First-principles data

compound; space group; case; theory; remark; result; measured
Co₂NiRb₂S₄; Fmmm, orthorhombic; -; PBEsol; -; largest on-site spin moment 0.898 μ_B; -
S₃SeZr₆; Amm2, orthorhombic; -; r2SCAN; -; mixing energy relative to Zr₃Se₂ and Zr₃S₂ in the I4/mmm structure 11.35 meV/atom; -
PtCd2Ag2; Cm; -; PET-OMat-S (machine-learned potential); -; "Voigt–Reuss–Hill shear modulus 24.68 GPa; VRH-averaged elastic modulus E 68.11 GPa; maximum zone-centre vibrational frequency of the computational cell 146.3 cm-1; mixing energy relative to PtAg₄ and PtCd₄ in the I4/m structure -55.29 meV/atom; Voigt-Reuss-Hill Poisson ratio ν_VRH 0.380; polycrystalline P-wave velocity 3.329 km s⁻¹"; -
Al₄InP₃Sb₂(112̄0) surface; R3m, rhombohedral; 8.2 Å thick; PBEsol; -; E_vac − E_CBM 4.27 eV; -
InLa₆Zn(100) surface; I4/mmm, tetragonal; 13.2 Å thick; SevenNet-l3i5 (machine-learned potential); -; γ_surf 0.40 J/m2; -
Al₅Co₄Ir; Cmmm, orthorhombic; -; LDA; -; N(E) within ~0.2 eV of EF 0.462 states/eV per atom; -
CaCl2-type platinic oxide; -; neutral hydrogen in an interstitial position, supercell size: 24 atoms, chemical potential limit: O-rich; PBEsol; -; formation energy E_f -0.27 eV; -
Au₈Pd₃; C2/m, monoclinic; neutral missing palladium atom (next to 11 Au and 1 Pd), supercell of 33 atoms; r2SCAN; -; "average outward displacement of the defect's nearest neighbors -0.032 angstrom; maximum change in position of a host atom 0.057 angstrom"; -
Ta3Au2; I4/mmm; -; r2SCAN+SOC; -; atomic volume 17.5 Å³/atom; -
HgMg₂Te₄Zn(112̄0) surface; P3m1, trigonal; 11.2 Å thick; PET-MAD-S 1.6 (machine-learned potential); -; γ_surf 0.27 J/m2; -
FeNiPd(100) surface; I4mm, tetragonal; 6.5 Å thick; HSE06; -; net magnetic moment μ 1.52 μ_B/atom; -
Ti2Co5Ag3; P3m1; -; PET-OMat-S (machine-learned potential); -; heat of formation 0.26 eV atom⁻¹; -
body-centered cubic elemental sodium(111) surface; -; 4.8 Å thick; HSE06; doubtful: the k-mesh, or the interpolation on it, may be too coarse; work function φ 2.71 eV; Na (Im-3m): work function = 2.75 eV
SiTa₃(100) surface; I4̄, tetragonal; 10.2 Å thick; r2SCAN+SOC; -; N(E) within ~0.2 eV of EF 0.689 states/eV per atom; -
Ti6Pt7Al16; Fm-3m; Zr substituting for Ti, 1 in 6; HSE06; -; N(E) within ~0.4 eV of EF 0.223 states/eV per atom; -
GeO₁₀Si₄; F222, orthorhombic; neutral missing silicon atom, 30-atom cell, chemical potentials of the pure elements; HSE06; doubtful: two programs disagree under PBEsol; formation energy E_f 13.99 eV; -
AuNa₃O₂(100) surface; P4₂/mnm, tetragonal; 4.8 Å thick; r2SCAN; -; E_vac − E_CBM 1.51 eV; -
titanium orthosilicate; P2₁/c, monoclinic; -; MACE-MPA-0 (machine-learned potential); -; atomic volume 9.2 Å³/atom; -
silicon diphosphate; P2₁/c, monoclinic; neutral missing oxygen atom (site 3 of 4), supercell of 40 atoms; HSE06; doubtful: the result may have an error that comes from the set-up or the analysis; average outward displacement of the defect's nearest neighbors -0.124 angstrom; -
AgAl₇; R3̄m, rhombohedral; neutral hydrogen in an interstitial position, supercell of 32 atoms; LDA; -; N(E) within ~0.4 eV of EF 0.339 states/eV per atom; -
CGe₃Si₃Sn(112̄0) surface; R3m, rhombohedral; 7.6 Å thick; HISS; doubtful: this k-mesh is coarse for a metal; ionization potential 5.15 eV; -
GaIrSc(101̄0) surface; P6̄2m, hexagonal; 6.1 Å thick; vdW-DF-C09; doubtful: it includes the strain energy of another functional's geometry; γ_surf 2.02 J/m2; -
Ga₅ScZn; P4/mmm, tetragonal; neutral missing zinc atom, supercell of 28 atoms; HSE06; -; N(E) within ~0.4 eV of EF 0.298 states/eV per atom; -
InAl3P2As2; P3m1; neutral As vacancy (next to 3 Al and 1 In), 72-atom cell, from the pure elements; r2SCAN; doubtful; formation energy E_f 4.23 eV; -